Q: What does r2SCAN+rVV10 give for ClLi in I4/mmm, No. 139?
A: The calculated VBM–CBM gap is 6.3 eV.
As measured, ClLi (phase not stated) has a band gap of 9.4 eV (minimum gap).

Task: estimate the WC result for HfZrO4 in Pc (-1.5% biaxial strain in the (001) plane).
Answer: calculated VBM–CBM gap 4.0 eV

Q: What does PBE+D3(BJ) give for AgLa₃S₇Si in P6₃, No. 173?
A: The calculated VBM–CBM gap is 1.9 eV.

Q: What does GGA-PBEsol give for AlGaO₃ in R3c, No. 161 (-1% uniaxial strain parallel to [0001])?
A: The calculated VBM–CBM gap is 3.7 eV.
Experimentally, AlGaO3 (alloy, R-3c) has a band gap of 6.45 eV (film, XPS energy-loss onset).

Q: What does WC give for NaSnN in P63mc (-3% uniaxial strain along [0001])?
A: The calculated VBM–CBM gap is 1.1 eV.

Task: estimate the PBE0@PBE result for antifluorite Rb₂Te in Fm3̄m, No. 225.
Answer: calculated VBM–CBM gap 3.3 eV
In the lab, Rb2Te (phase not stated) shows a band gap of 3.3 eV.

Q: What does optB88-vdW give for ordered Si₂.₅Ge₀.₅C₂ in Imm2, No. 44?
A: The calculated VBM–CBM gap is 0.0 eV.

Task: estimate the PW91 result for Nb₃O₈W in P2/m, No. 10.
Answer: calculated VBM–CBM gap 0.0 eV

Q: What does HSE06@PBE give for LaYO3 in P3m1 (-2.4% biaxial strain in the (0001) plane)?
A: The calculated VBM–CBM gap is 6.1 eV.

Q: What does r²SCAN give for CdO₄Sn₂Zn in P4/mmm, No. 123?
A: The calculated VBM–CBM gap is 0.0 eV.

Q: What does HSE give for wurtzite GaN in P63mc?
A: The calculated VBM–CBM gap is 3.2 eV.
When it is measured, the band gap is 3.51 eV (wurtzite, 2 K).

Task: estimate the HSE06@PBE result for hexagonal Na₃Sb in P6₃/mmc, No. 194.
Answer: calculated VBM–CBM gap 1.1 eV
In the lab, it shows a band gap of 1.1 eV (hexagonal, n-type photocathode).

Q: What does GGA-PBEsol give for tetragonal GeS2 in I-42d (-1% biaxial strain in the (110) plane)?
A: The calculated VBM–CBM gap is 2.3 eV.
In experiments on unstrained GeS2 (amorphous, glass), the optical gap is 3.2 eV (approximate).

Q: What does r²SCAN give for AgAu₂In in F4̄3m, No. 216 (constrained to the AgCu₂In lattice)?
A: The calculated VBM–CBM gap is 0.0 eV.

Task: estimate the LDA (VWN) result for Br₄InNa in P3m1, No. 156 (-1.5% uniaxial strain parallel to [112̄0]) (remark: doubtful: the gap is so narrow that the bands may be crossed or inverted).
Answer: calculated VBM–CBM gap 0.0 eV

Q: What does HSE06+D3(BJ) give for GaP in F4̄3m, No. 216 (constrained to the GaAs lattice)?
A: The calculated VBM–CBM gap is 1.4 eV.
When unstrained GaP (F-43m) is measured, the band gap is 2.26 eV (300 K).

Task: estimate the PBE+D3(BJ) result for a sheet of Ga2SeS (+1.5% biaxial strain in its plane).
Answer: calculated VBM–CBM gap 1.9 eV

Task: estimate the GW (G0W0@PBE) result for LaYAl2O6 in R32 (-1.5% biaxial strain in the (0001) plane).
Answer: calculated VBM–CBM gap 6.7 eV

Q: What does HSE06@PBE give for B₂NP in P6̄m2, No. 187 (external pressure of 4.5 GPa)?
A: The calculated VBM–CBM gap is 0.6 eV.

Task: estimate the PBEsol+U result for anatase O₂Ti in I4₁/amd, No. 141 (external pressure of 12 GPa).
Answer: calculated VBM–CBM gap 2.4 eV
As measured, O2Ti (anatase, I41/amd) at ambient pressure has a band gap of 3.2 eV.

Task: estimate the vdW-DF-C09 result for ordered In₀.₂₅Ga₀.₇₅Sb in R3m, No. 160 (external pressure of 8 GPa).
Answer: calculated VBM–CBM gap 0.2 eV
In the lab, In0.25Ga0.75Sb (alloy, F-43m) at ambient pressure shows a band gap of 0.5 eV (polycrystal, 300 K, electrical and optical).

Q: What does GGA-PBE give for CdHgO2 in P4/mmm (+0.8% biaxial strain in the (001) plane)?
A: The calculated VBM–CBM gap is 0.0 eV.

Task: estimate the HSE06@PBE result for Ba₂O₆TeZn in Fm3̄m, No. 225 (+2% (001) biaxial strain).
Answer: calculated VBM–CBM gap 2.3 eV
As measured, unstrained Ba2O6TeZn (12-layer polytype, R-3m) has a band gap of 3.52 eV (powder, UV-visible absorption).

Q: What does HSE06@PBE give for alpha-quartz O₂Si in P3₂21, No. 154?
A: The calculated VBM–CBM gap is 7.7 eV.
Experiment gives it a band gap of 8.9 eV (α-quartz).